| formula | symmetry | system | observed | method | remark | result |
|---|---|---|---|---|---|---|
| WMoO2S2 | No. 187 | Sb_Mo, under -1% of biaxial strain in the (0001) plane (on the ordered crystal's own axes), 1 in 4 | - | DFT-LDA | - | DOS within ~0.4 eV of E_F 0.303 states/eV per atom |
| Ti2CO | No. 166 | P_C, 1 in 7 | - | GGA-PBE | - | DOS within ~0.4 eV of E_F 0.434 states/eV per atom |
| tin germanide (SnGe5) | No. 44 | As_Ge (next to 2 Ge and 2 Sn), under +1.6% of biaxial strain in the (100) plane ({110} on the underlying cubic axes), 10% As | - | GGA-PBEsol | - | DOS within ~0.4 eV of E_F 0.247 states/eV per atom |
| titanium tungsten silicide (Ti3WSi8) | No. 5 | W_Ti^0 (site 2 of 2), 36-atom cell | - | GGA-PBEsol | - | DOS within ~0.4 eV of E_F 0.409 states/eV per atom |
| vanadium niobium oxide (VNbO4) | No. 113 | - | - | GGA-PBEsol | - | DOS within ~0.4 eV of E_F 0.383 states/eV per atom; spin polarization ratio near the Fermi energy 74.15 %; maximum site-projected spin moment 1.276 μ_B |
| SbVSe4 | No. 74 | - | - | GGA-PBEsol | - | DOS within ~0.4 eV of E_F 0.461 states/eV per atom |
| Li2MgBi | P4/mmm | - | - | GGA-PBEsol | - | DOS within ~0.4 eV of E_F 0.241 states/eV per atom; Hill shear modulus 28.61 GPa; VRH Young's modulus 66.88 GPa; C11 82.86 GPa; C12 18.63 GPa; C13 11.77 GPa |
| bismuth selenide (Bi3Se4) | - | Cl_Se (6-fold site) in a sheet, 1 in 16 | - | GGA-PBE | doubtful | DOS within ~0.4 eV of E_F 0.263 states/eV per atom |
| Pd2TeSe3 | No. 7 | Se_Te^0, 24-atom cell | - | r2SCAN+rVV10 | - | DOS within ~0.4 eV of E_F 0.568 states/eV per atom |
| tantalum tungsten sulfide (TaWS4) | No. 187 | - | - | r2SCAN+rVV10 | - | DOS within ~0.4 eV of E_F 0.319 states/eV per atom |
| magnesium mercury zinc oxide (Mg2HgZnO4) | No. 47 | under +1% of biaxial strain in the (100) plane | - | GGA-PBEsol | - | DOS within ~0.4 eV of E_F 0.085 states/eV per atom |
| intermetallic TiAl3 | No. 12 | Mn_Ti, 1 in 6 | - | GGA-PBEsol | - | DOS within ~0.4 eV of E_F 0.611 states/eV per atom; spin polarization ratio near the Fermi energy -0.53 %; total magnetization of the cell 1.85 μ_B; maximum site-projected spin moment 2.284 μ_B |
| Pd4Te5S3 | R3 | - | - | GGA-PBE | - | DOS within ~0.4 eV of E_F 0.565 states/eV per atom |
| iron nickel antimonide (FeNi6Sb) | No. 123 | - | - | MS2 | - | DOS within ~0.4 eV of E_F 0.708 states/eV per atom; spin polarization ratio near the Fermi energy -49.27 %; maximum site-projected spin moment 3.116 μ_B |
| Co2FeAl | Fm-3m | - | CoFe0.5Al0.5 (Pm-3m): ordered moment = 2.68 μB (film, 10 nm, for Fe, 300 K, XMCD sum rules) | GGA-PBE | - | DOS within ~0.4 eV of E_F 0.413 states/eV per atom; maximum site-projected spin moment 2.745 μ_B |
| HfTiSe2Te2 | No. 156 | Nb_Ti, 1 in 4 | - | LAK | doubtful | DOS within ~0.4 eV of E_F 0.305 states/eV per atom |